Computed values

Cs₂TlI₃ (P-3m1, No. 164) by PBE -> formation energy from the elements -1.27 eV/atom
Cu₃TeSe₃Cl (R3m, No. 160) by r2SCAN+rVV10 -> formation energy from the elements -0.25 eV/atom
Ga₂TiI₆ (P2₁/c, No. 14) by r2SCAN+D4 -> formation energy from the elements -0.62 eV/atom
Ta6C3O (R-3m) by r2SCAN+rVV10 -> formation energy from the elements -1.02 eV/atom
TlAuS2 (Pnnm) by r2SCAN -> formation energy from the elements -0.23 eV/atom
CsNiWBr₆ (F-43m, No. 216) by r2SCAN+rVV10 -> formation energy from the elements -0.69 eV/atom
GaCr₃S₆ (Imm2, No. 44) by r2SCAN -> formation energy from the elements -1.00 eV/atom
Mg₆Zr₄As₃Se₇ (P-3m1, No. 164) by r2SCAN+rVV10 -> formation energy from the elements -1.40 eV/atom
SrGdMoO₄ (Cmc2₁, No. 36) by r2SCAN+U -> formation energy from the elements -2.90 eV/atom
Ni2Si (P-62m) by PBE -> formation energy from the elements -0.55 eV/atom; vs observed: Ni2Si (orthorhombic, Pnma): formation enthalpy -34.1 kcal/mol, or -0.493 eV/atom (298 K)
Fe₆Co₉Cu (Pm-3m, No. 221) by r2SCAN -> formation energy from the elements -0.13 eV/atom
Pb₂PdI₆ (P2₁/c, No. 14) by r2SCAN+rVV10 -> formation energy from the elements -0.55 eV/atom
SmFeSb2 (P4/nmm) by PBE -> formation energy from the elements -0.53 eV/atom
RbN₃ (R-3m, No. 166) by r2SCAN -> formation energy from the elements -0.15 eV/atom; vs observed: RbN3 (I4/mcm): formation enthalpy -0.2929 kJ/mol, or -0.0007589 eV/atom (thermochemical measurement)
RhPS (Pmn2₁, No. 31) by PBE -> formation energy from the elements -0.72 eV/atom
YZrBSe (P6₃mc, No. 186) by PBE -> formation energy from the elements -1.01 eV/atom